Calculated properties

Compound & Space group & Case & Functional & Remark & Result & expt. \\
\hline
rhombohedral K$_{2}$BeGeCl$_{6}$ & R3, No. 146 & - & HSE06 & doubtful: two programs disagree under PBEsol & unit-cell parameter c 22.68 Å & - \\
trigonal BaCa$_{2}$I$_{6}$ & P$\bar{3}$1m, No. 162 & - & TASK & - & calculated energy gap 5.61 eV & - \\
monoclinic PtCl3I & C2/m, #12 & ε_biax = +2.4% in the (001) plane & PET-MAD-S 1.6+D3(BJ) (machine-learned potential) & - & average volume per atom 25.2 Å³/atom & - \\
tetragonal Al$_{2}$TeSe$_{4}$ & I4/m, No. 87 & - & PBEsol & - & average volume per atom 25.1 Å³/atom & - \\
tetragonal Ta$_{3}$W$_{2}$Rh & P4/mmm, No. 123 & - & PBEsol & - & electronic density of states near the Fermi level (within about 0.4 eV) 0.674 states/eV per atom; frequency of the highest optical mode at Γ in the computed cell 202.5 cm^-1 & - \\
ZnTl2SiP4 & I-42m & - & MACE-MPA-0+D3(BJ) (machine-learned potential) & without LO-TO splitting & highest Γ-point phonon frequency 399 cm^-1 & - \\
orthorhombic ordered Sn$_{0.5}$Si$_{0.5}$O$_{2}$ & Cmmm, No. 65 & pressurized to 15 GPa & r2SCAN & - & maximum distance from O to its first-shell neighbors 2.245 Å; volumetric strain -5.025 % & - \\
trigonal ordered AlP$_{0.25}$As$_{0.75}$ & P3m1, No. 156 & - & PBEsol & - & C$_{13}$ 38.48 GPa; C$_{33}$ 152.8 GPa; C$_{44}$ 32.05 GPa; VRH Poisson's ratio 0.278; Vickers hardness predicted by an empirical model 5.961 GPa; longitudinal wave velocity of the polycrystalline aggregate 6.143 km s⁻¹ & - \\
rhombohedral Sc$_{2}$SiS & R$\bar{3}$m, No. 166 & - & r2SCAN+SOC & - & heat of formation -1.45 eV atom⁻¹ & - \\
monoclinic Hf$_{2}$ZrSnSe$_{8}$ & C2/m, No. 12 & - & r2SCAN & doubtful: it includes the strain energy of another functional's geometry & heat of formation -1.23 eV atom⁻¹ & - \\
wolframite-type MgWO$_{4}$ & P2/c, No. 13 & (001) plane strained biaxially by +1% & HSE06 & - & calculated lowest direct bandgap 5.020 eV; strain energy per atom 1.667 meV per atom; average in-plane normal stress (+ tensile, − compressive) 2.422 GPa & MgWO4 (P2/c): optical gap = 4.17 eV (at an unstated temperature, by ultraviolet–visible spectroscopy, on a sample made by solid-state reaction) \\
VTiCN & P4/nmm & - & BEEF-vdW & - & electronic density of states near the Fermi level (within about 0.2 eV) 0.553 states/eV per atom & - \\
orthorhombic Al$_{3}$As$_{2}$Sb & Pmn2$_{1}$, No. 31 & - & WC & - & calculated energy gap 0.62 eV & - \\
monoclinic Zr$_{3}$NbSi$_{4}$ & Pm, No. 6 & - & AM05 & - & electronic density of states near the Fermi level (within about 0.2 eV) 0.415 states/eV per atom & - \\
orthorhombic YInO$_{3}$ & - & (001) plane strained biaxially by -1.5% & r2SCAN & - & wavenumber of the lowest-lying optical phonon at the Brillouin zone centre (negative if imaginary) 11.17 cm^-1 & - \\
Fe4Ir & I4/m & - & PBEsol & - & net spin moment 2.04 μB/atom & - \\
CdZn4S3Te2 & R3m & at 2 GPa & HSE06 & - & volumetric strain -3.191 % & - \\
ilmenite ZnSnO$_{3}$ & - & - & r2SCAN & - & wavenumber of the lowest-lying optical phonon at the Brillouin zone centre (negative if imaginary) 118.4 cm^-1; mean electronic dielectric constant ε$_{∞}$ 4.254; polarization-averaged long-wavelength refractive index 2.063; Δn (n$_{e}$ − n$_{o}$) -0.071 & - \\
monoclinic PbMgCd$_{2}$Zn$_{2}$Se$_{6}$ & Cm, No. 8 & - & PBEsol & - & arithmetic mean of the Voigt and Reuss shear moduli 14.16 GPa; aggregate Young's modulus Y (VRH) 38.06 GPa; frequency of the highest optical mode at Γ in the computed cell 289.1 cm^-1; VRH Poisson's ratio 0.344; longitudinal wave velocity of the polycrystalline aggregate 3.245 km s⁻¹; polycrystalline transverse sound velocity 1.583 km s⁻¹ & - \\
CsMg2Cd2Bi3 & P4mm & - & AK13 & - & directionally averaged hole effective mass (harmonic mean) 0.411 m0 & - \\
tetragonal Rb$_{2}$TeO$_{4}$ & I4/mmm, No. 139 & - & HSE06 & - & heat of formation -1.37 eV atom⁻¹ & - \\
trigonal Be$_{3}$CdZn$_{2}$Se$_{6}$ & P3m1, No. 156 & - & PBEsol & - & heat of formation -0.64 eV atom⁻¹ & - \\
BaB2SiSe6 & P1 & - & HSE06+BSE & - & 589 nm refractive index with excitonic contributions included 2.877 & - \\
MnAl3 & Pm-3m & at 12 GPa & HSE06 & - & electronic density of states near the Fermi level (within about 0.2 eV) 0.299 states/eV per atom; degree of spin polarisation around E$_{F}$ 9.26 %; largest on-site spin moment 3.811 Bohr magnetons & - \\
trigonal Cd$_{6}$S$_{5}$Se & P31m, No. 157 & - & PET-OMat-S (machine-learned potential) & without LO-TO splitting & highest Γ-point phonon frequency 275 cm^-1 & - \\
monoclinic CsK$_{2}$H$_{6}$N$_{3}$ & Cm, No. 8 & - & r2SCAN & - & average electron effective mass 0.44 m0 & - \\
trigonal ordered BeZnS$_{1.75}$Se$_{0.25}$ & P3m1, No. 156 & - & PBEsol & - & wavenumber of the lowest-lying optical phonon at the Brillouin zone centre (negative if imaginary) 40.09 cm^-1; mean electronic dielectric constant ε$_{∞}$ 5.806; polarization-averaged long-wavelength refractive index 2.409; Δn (n$_{e}$ − n$_{o}$) 0.049 & - \\
monoclinic K$_{2}$Cd$_{2}$SnTe$_{4}$ & C2/m, No. 12 & - & PET-MAD-S 1.6 (machine-learned potential) & without LO-TO splitting & highest Γ-point phonon frequency 163 cm^-1 & - \\
cubic SiGe$_{2}$P$_{4}$ & Fd$\bar{3}$m, No. 227 & - & MACE-MPA-0 (machine-learned potential) & - & average volume per atom 19.0 Å³/atom & - \\
RbCu3SSe & P3m1 & - & HSE06 & - & bulk modulus 14 GPa & - \\
monoclinic In$_{3}$AlN$_{3}$As & Cm, No. 8 & cell parameters taken from Ga$_{3}$AlN$_{3}$As & N12 & - & electronic density of states near the Fermi level (within about 0.2 eV) 0.119 states/eV per atom & - \\
Mg2Zn3S2Se3 & R3m & - & r2SCAN & - & calculated lowest direct bandgap 2.256 eV & - \\